First-principles data

With PET-MAD-S 1.6 (machine-learned potential), we obtain for V3MoC4 (space group I4/mmm) a bulk modulus of 246 GPa. Calculations on orthorhombic CrRh (space group Pmma) (+3.6% shear deformation between [010] and [001]) with r2SCAN yield a nearest-neighbor distance averaged over all atoms of 2.534 Å, a shortest Rh nearest-neighbour distance of 2.534 Å and a maximum first-shell Rh–neighbour separation r_max of 2.800 Å. Calculations on YAgAl (space group P-6m2) with PBEsol (remark: without LO-TO splitting) yield a highest Γ-point phonon frequency of 277 cm^-1. With SG4, we obtain for Sn5Ge10C (space group P3m1) a volume of 24.7 Å³/atom. Calculations on eta-TiNi3 with PBEsol yield an average DOS within approximately ±0.4 eV of the Fermi level of 0.291 states/eV per atom. Calculations on NiAs-type SnAu with LDA yield an average DOS within approximately ±0.2 eV of the Fermi level of 0.321 states/eV per atom, an average band velocity magnitude at EF of 11.45 10⁵ m/s, a Hill-averaged shear modulus GH of 24.32 GPa, a Young's modulus (Voigt–Reuss–Hill average) of 67.53 GPa, a single-crystal elastic constant C11 of 120.5 GPa and a single-crystal elastic constant C12 of 95.47 GPa. In experiments on it, the Young's modulus is 87 GPa (nanoindentation). Calculations on rhombohedral Ba6Re2N6O (space group R-3) with PBEsol (remark: doubtful) yield a magnetization M of 0.07 μB per atom. Calculations on tetragonal Mn2CuGe (space group P4/mmm) (moments aligned ↑↑↓↓) with AM05 yield a highest spin magnetic moment among all atomic sites of 2.610 μ_B and an E − E(FM start) of 59.08 meV per Mn atom. Calculations on trigonal PdRu7Ge4 (space group P-3m1) with MACE-MPA-0 (machine-learned potential) yield a volume of 14.1 Å³/atom. With SevenNet-0 (machine-learned potential), we obtain for Ti3B2O (space group Immm) an energy relative to the C2/m ordering of 48.73 meV atom⁻¹. With HSE06, we obtain for orthorhombic Zr2Ru3IrSi2Ge (space group Amm2) a calculated electronic band gap of 0.00 eV. Calculations on monoclinic Si3Ge4 (space group C2/m) (under an applied pressure of 1 GPa) with HSE06 yield a calculated electronic band gap of 1.09 eV.